Simulation summary

When CoB$_{2}$GeO$_{6}$ [R-3] is calculated with PBE+U, the lattice parameter along the a axis is 4.634 Å and the lattice constant c is 14.58 Å. We ran DFT-PBE on LaBiFe$_{2}$O$_{6}$ [R3] (-1% (0001) biaxial strain) and found that its lattice parameter along the a axis is 5.562 Å, its lattice constant c is 13.91 Å, its D$_{calc}$ is 7.427 g/cm3, its average nearest-neighbor distance is 2.040 Å, its distance from iron to the closest atom in its first coordination shell is 1.933 Å and its first-shell Fe bond distance (max.) is 2.144 Å. When MgCoO2 [P21/m] is calculated with PBE+U, the lattice parameter along the a axis is 7.387 Å, the b-axis length is 3.000 Å, the lattice constant c is 7.392 Å and the lattice angle β of the conventional cell is 108.3 degrees. When Mn$_{2}$AuZn [P4/mmm] (uniaxial [110] strain of -1%) is calculated with DFT-PBEsol, the lattice parameter along the a axis is 3.146 Å, the lattice constant c is 5.758 Å, the D$_{calc}$ is 10.85 g/cm3, the average nearest-neighbor distance is 2.621 Å, the distance from manganese to the closest atom in its first coordination shell is 2.595 Å and the first-shell Mn bond distance (max.) is 3.146 Å. When InGaPAs [P3m1] (-3% uniaxial strain along [0001]) is calculated with DFT-PBE, the lattice parameter along the a axis is 4.155 Å, the lattice constant c is 6.593 Å, the D$_{calc}$ is 4.893 g/cm3, the average nearest-neighbor distance is 2.445 Å, the distance from indium to the closest atom in its first coordination shell is 2.543 Å and the first-shell In bond distance (max.) is 2.631 Å. When ordered CuBr$_{0.5}$I$_{0.5}$ [R3m] is calculated with DFT-PBEsol, the lattice parameter along the a axis is 4.110 Å, the lattice constant c is 20.03 Å, the D$_{calc}$ is 5.678 g/cm3 and the average nearest-neighbor distance is 2.474 Å. We ran DFT-PBE on C3Sn3N8 [P-6] (at 10 GPa) and found that its lattice parameter along the a axis is 7.474 Å, its lattice constant c is 2.902 Å, its D$_{calc}$ is 5.964 g/cm3 and its average nearest-neighbor distance is 1.630 Å. We ran DFT-PBE on AgCuBr$_{2}$ [P3m1] (+1% (0001) biaxial strain) and found that its lattice parameter along the a axis is 4.215 Å, its lattice constant c is 7.086 Å, its D$_{calc}$ is 5.044 g/cm3, its average nearest-neighbor distance is 2.542 Å, its distance from copper to the closest atom in its first coordination shell is 2.472 Å and its first-shell Cu bond distance (max.) is 2.535 Å. When 2H-SiC (+2% (11-20) biaxial strain) is calculated with DFT-PBEsol, the lattice parameter along the a axis is 3.123 Å, the lattice constant c is 5.158 Å, the D$_{calc}$ is 3.096 g/cm3, the average nearest-neighbor distance is 1.900 Å, the distance from silicon to the closest atom in its first coordination shell is 1.900 Å and the first-shell Si bond distance (max.) is 1.933 Å. When unstrained SiC (2H wurtzite, P63mc) is measured, the density is 3.2 g/cm³ (single crystal, X-ray density, X-ray diffraction). When unstrained SiC (α, hexagonal, P63mc) is measured, a = 3.082, c = 5.039 Å. We ran rev-vdW-DF2 on In$_{2}$Al$_{4}$N$_{5}$Sb [P3m1] (+1% (0001) biaxial strain) and found that its lattice parameter along the a axis is 3.238 Å, its lattice constant c is 19.59 Å, its D$_{calc}$ is 4.942 g/cm3, its average nearest-neighbor distance is 2.035 Å, its distance from antimony to the closest atom in its first coordination shell is 2.767 Å and its first-shell Sb bond distance (max.) is 2.767 Å. We ran DFT-PBEsol on BeLa$_{3}$PS$_{4}$ [P-43m] and found that its lattice parameter along the a axis is 6.074 Å, its D$_{calc}$ is 4.335 g/cm3, its average nearest-neighbor distance is 2.448 Å, its distance from sulfur to the closest atom in its first coordination shell is 2.084 Å and its first-shell S bond distance (max.) is 2.084 Å. When CdSnF$_{6}$ [R-3] (+4.5% (0001) biaxial strain) is calculated with DFT-PBE (remark: doubtful), the lattice parameter along the a axis is 5.897 Å. Experiment gives unstrained CdSnF6 (R-3) a = 5.37, c = 14.47 Å (diffraction). When ordered Sn$_{0.25}$Ge$_{0.5}$Si$_{0.25}$O$_{2}$ [Imm2] (under 12 GPa pressure) is calculated with DFT-r2SCAN, the lattice parameter along the a axis is 6.135 Å, the b-axis length is 6.241 Å, the lattice constant c is 5.783 Å, the D$_{calc}$ is 6.300 g/cm3, the average nearest-neighbor distance is 1.818 Å and the distance from silicon to the closest atom in its first coordination shell is 1.765 Å. When paraelectric LiNbO$_{3}$ is calculated with DFT-PBE, the lattice parameter along the a axis is 5.223 Å, the lattice constant c is 13.79 Å, the D$_{calc}$ is 4.520 g/cm3 and the average nearest-neighbor distance is 1.989 Å. In the lab, it shows a = 5.138, c = 13.499 Å (diffraction). In the lab, LiNbO3 (R3c) shows a density of 4.65 g/cm³ (congruent composition). When YFeCu [Imma] is calculated with DFT-PBE (remark: doubtful), the lattice parameter along the a axis is 5.073 Å and the b-axis length is 5.188 Å. When WMoPt$_{3}$Al$_{7}$ [P312] (-1.5% (11-20) biaxial strain) is calculated with DFT-r2SCAN, the lattice parameter along the a axis is 4.907 Å, the lattice constant c is 8.363 Å, the D$_{calc}$ is 9.886 g/cm3, the average nearest-neighbor distance is 2.646 Å, the distance from aluminum to the closest atom in its first coordination shell is 2.633 Å and the first-shell Al bond distance (max.) is 2.948 Å.